DFT results

WC predicts that Zr4Nb2C3N3 in P-3m1 (P-3m1 order with 33% unlike pairs) (remark: doubtful: it includes the strain energy of another functional's geometry) has a formation energy from the elements of -1.44 eV/atom.

DFT (r2SCAN) gives hafnium orthosilicate (HfSiO4) in F-43m a formation energy from the elements of -3.31 eV/atom. Experiment gives HfSiO4 (I41/amd) a formation enthalpy of -2050 kJ/mol (powder, 298 K, drop solution calorimetry).

DFT (LDA) predicts that GaSbSe2Te in R3m has a formation energy from the elements of -0.22 eV/atom.

DFT-PBEsol gives KTiO3 in P4mm a formation energy from the elements of -2.30 eV/atom.

DFT-PBEsol predicts that RuAg in Cmmm has a formation energy from the elements of 0.65 eV/atom.

WC gives K2Ta2P3Cl3 in Amm2 a formation energy from the elements of -0.71 eV/atom.

DFT-PBEsol gives ZrTaTi2Si4 in Pmm2 a formation energy from the elements of -0.51 eV/atom.

DFT-PBEsol predicts that K3TaO8 in I-42m has a formation energy from the elements of -1.50 eV/atom.

DFT-PBEsol gives HfNiSi2 in P4/mmm a formation energy from the elements of -0.52 eV/atom.

rSCAN predicts that Pd2CuSn in P-6m2 (remark: doubtful: it includes the strain energy of another functional's geometry) has a formation energy from the elements of -0.14 eV/atom.

DFT-PBE gives HfZr3O8 in P-4m2 a formation energy from the elements of -3.37 eV/atom.

DFT-PBEsol gives Ag2Nb8O21 in C2/m a formation energy from the elements of -2.50 eV/atom.

DFT-PBEsol gives Pb2SnCd2S5 in R3m a formation energy from the elements of -0.52 eV/atom.

DFT (r2SCAN) predicts that Ta2Nb2VMoN6 in P-6 has a formation energy from the elements of -1.13 eV/atom.

WC gives LaScO3 in P3m1 (remark: doubtful: it includes the strain energy of another functional's geometry) a formation energy from the elements of -3.39 eV/atom.

SevenNet-0 (machine-learned potential) gives Ge3ZrSn2O9 in P-3m1 a formation energy from the elements of -1.43 eV/atom.

PBE+U predicts that CaCr2F8 in I422 has a formation energy from the elements of -3.15 eV/atom.

rev-vdW-DF2 gives a freestanding sheet of Zr3Se4Te2 a formation energy from the elements of -1.18 eV/atom.

DFT-PBE predicts that In4P2AsSb in R3m has a formation energy from the elements of -0.17 eV/atom.

vdW-DF-cx predicts that La3ScO6 in R-3 (remark: doubtful: it includes the strain energy of another functional's geometry) has a formation energy from the elements of -3.64 eV/atom.

MACE-MPA-0 (machine-learned potential) gives Cu2ZnTiS4 in I-42m a formation energy from the elements of -0.75 eV/atom.

PET-OMAD-S (machine-learned potential) predicts that Ga2ScB3P6 in P3m1 has a formation energy from the elements of -0.23 eV/atom.

DFT (LDA) gives K2AgCoF6 in Fm-3m (remark: doubtful: it includes the strain energy of another functional's geometry) a formation energy from the elements of -2.28 eV/atom.

PET-MAD-S 1.6 (machine-learned potential) gives Ba2SnGeF8 in P4mm (remark: doubtful: it includes the strain energy of another functional's geometry) a formation energy from the elements of -3.30 eV/atom.

PW91 predicts that ScInO3 in R32 (remark: doubtful: it includes the strain energy of another functional's geometry) has a formation energy from the elements of -2.56 eV/atom.

DFT-PBE predicts that Ta2Nb5C7 in C2/m (ordered C2/m structure with 33% unlike-atom pairs) has a formation energy from the elements of -0.64 eV/atom.

DFT (r2SCAN) gives MgLiBi in P4/nmm a formation energy from the elements of -0.45 eV/atom.

PET-OMat-S (machine-learned potential) predicts that MgSb2 in I4/mmm (remark: doubtful: it relaxed to a cell whose proportions differ from the given one's by over 8%) has a formation energy from the elements of 0.01 eV/atom.

optB88-vdW gives ZrSiGe2 in P3m1 (remark: doubtful: it includes the strain energy of another functional's geometry) a formation energy from the elements of -0.06 eV/atom.

optB86b-vdW predicts that Mn2PtPd in Pmmm (remark: doubtful: it includes the strain energy of another functional's geometry) has a formation energy from the elements of -0.28 eV/atom.

rev-vdW-DF2 gives PbTiBr6 in P312 a formation energy from the elements of -1.32 eV/atom.

rev-vdW-DF2 gives Pb2SSe in Amm2 a formation energy from the elements of -0.57 eV/atom.